Calculated properties

GGA-PBEsol predicts that SnCo4Ti8Sb3 (Cm, #8) has a mean first-shell distance ⟨R⟩ for the Ti site of 2.456 Å.
SevenNet-l3i5 (machine-learned potential) gives HfRu2TiN2 (Pm) a cell volume per atom of 12.3 Å³ per atom.
r²SCAN predicts that LuCa2SbO6 (C2/m, #12) (remark: doubtful) has a hole effective mass mh* harmonically averaged over directions of 1.635 m0.
GGA-PBEsol gives ZnMn2Hf2 (Immm, #71) a ΔHf of -0.10 eV/atom.
GGA-PBEsol gives Rb2AgRhF6 (Fm-3m) a calculated bandgap energy of 1.27 eV.
GGA-PBEsol gives NbCo4Al3 (P4/mmm) a calculated bandgap energy of 0.00 eV.
SevenNet-0 (machine-learned potential) gives Si5C2Sn3 (Cm, #8) a bulk modulus B0 of 68 GPa.
rVV10 predicts that C14H12O8S4 (P-1, #2) (+3.6% uniaxial strain along [100], other dimensions held) (remark: doubtful) has an electron band mass of 3.31 m0.
HSE06+BSE predicts that cadmium metagermanate (CdGeO3) (R3c, #161) (on the lattice of ZnGeO3) has a reflectivity R(λ = 589 nm) of 11.55 % and a 589 nm refractive index of 2.030.
PET-MAD-S 1.6 (machine-learned potential) predicts that Ti2TaNb5 (P42/mmc) has a cell volume per atom of 17.9 Å³ per atom.
DD-PBE0 gives C16H22Br6F2N2Sn (P-1, #2) a calculated bandgap energy of 3.99 eV. In the lab, it shows an optical gap of 2.58 eV.
r²SCAN gives Ca2Ti2SnO8 (C2/m) (-1.5% uniaxial strain along [001]) a cell volume per atom of 12.8 Å³ per atom.
r²SCAN gives Al5PSb4 (R3m, #160) a hole effective mass mh* harmonically averaged over directions of 0.229 m0.
GGA-PBEsol gives Mo2PbSrO8 (I-4, #82) (+0.8% uniaxial strain along [001]) a cell volume per atom of 14.6 Å³ per atom.
MACE-MPA-0 (machine-learned potential) predicts that Pd2Ta2GeSi (Pmc2_1, #26) (remark: without LO-TO splitting) has a highest Γ-point phonon frequency of 375 1/cm.
PET-OMat-S (machine-learned potential) gives BaNiPb3 (I4mm) an elastic modulus C44 of 16.91 GPa, an isotropic Poisson ratio (VRH) of 0.316, a polycrystalline longitudinal elastic wave velocity vl of 2.726 km s⁻¹, a polycrystalline transverse sound velocity of 1.414 km s⁻¹ and an elastic-constant Debye temperature TD of 153.4 K.
r²SCAN gives Co2Au2In3Sb3 (P3m1, #156) a ΔHf of -0.04 eV/atom.
PET-MAD-S 1.6 (machine-learned potential) gives WSrF6 (Fm-3m, #225) (started as Fm-3m) a softest optical mode frequency at q = 0 (negative if unstable) of 59.64 1/cm.
PET-OMAD-S (machine-learned potential) predicts that GaIrTiMg (F-43m, #216) has a cell volume per atom of 14.8 Å³ per atom.
r²SCAN+rVV10 predicts that C6H10INO2 (P-1, #2) (at 8 GPa) has a hole effective mass mh* harmonically averaged over directions of 1.924 m0.
SevenNet-0 (machine-learned potential) gives ZrFeSb (P63mc) a bulk modulus B0 of 121 GPa.
EAM (force field) gives Ni5CoFe (R3m, #160) a G_VRH of 72.36 GPa, an E_VRH of 189.9 GPa, an elastic modulus C11 of 299.0 GPa, an elastic modulus C12 of 117.9 GPa, an elastic modulus C13 of 89.69 GPa and an elastic modulus C33 of 322.7 GPa.
HSE predicts that Mg6Ba5 (P-6m2, #187) has a softest optical mode frequency at q = 0 (negative if unstable) of 38.11 1/cm.
r²SCAN predicts that Al3GaP2Sb2 (Amm2, #38) has a calculated bandgap energy of 0.83 eV.
MACE-MPA-0 (machine-learned potential) gives BiSeO (I4/mmm, #139) a softest optical mode frequency at q = 0 (negative if unstable) of 41.96 1/cm.
GGA-PBEsol gives Mg4Zn3O7 (R3m) (-4.5% biaxial strain in the (11-20) plane) an electron band mass of 0.35 m0.
r²SCAN gives TiAl3-type InPd3 (+3% uniaxial strain along [100]) a lattice constant c of 7.365 Å, a ρ of 11.14 g cm⁻³, an avg. NN distance rNN of 2.765 Å, a d_min(Pd–first shell) of 2.763 Å, a d_max from Pd to its first coordination shell of 2.965 Å and an avg. transverse strain εT of -1.119 %. In the lab, unstrained InPd3 (I4/mmm) shows a = 4.1, c = 7.476 Å.
r²SCAN+D3(BJ) predicts that Se3Te2 (Cc, #9) (+3.6% biaxial strain in the (001) plane) has an electron band mass of 0.49 m0.
vdW-DF-cx gives Sn6NO (R-3, #148) (remark: doubtful: it includes the strain energy of another functional's geometry) a ΔHf of -0.04 eV/atom.
r²SCAN+D3(BJ) gives AlBiO3 (C2/m) (-1% biaxial strain in the (001) plane) a hole effective mass mh* harmonically averaged over directions of 1.497 m0.
rVV10 gives NbTe2 (Fmm2) a cell volume per atom of 28.3 Å³ per atom. Experiment gives NbTe2 (C2/m) a volume of 26.20 Å³/atom (diffraction).
PBEsol+DMFT predicts that Co5Ir2 (R-3m, #166) (+2.25% biaxial strain in the (0001) plane) has a maximum long-time d-shell magnetic moment in the paramagnetic phase of 0.907 μB, a highest instantaneous on-site magnetic moment of the d electrons of 1.661 μB and a quasiparticle mass renormalization of 2.130.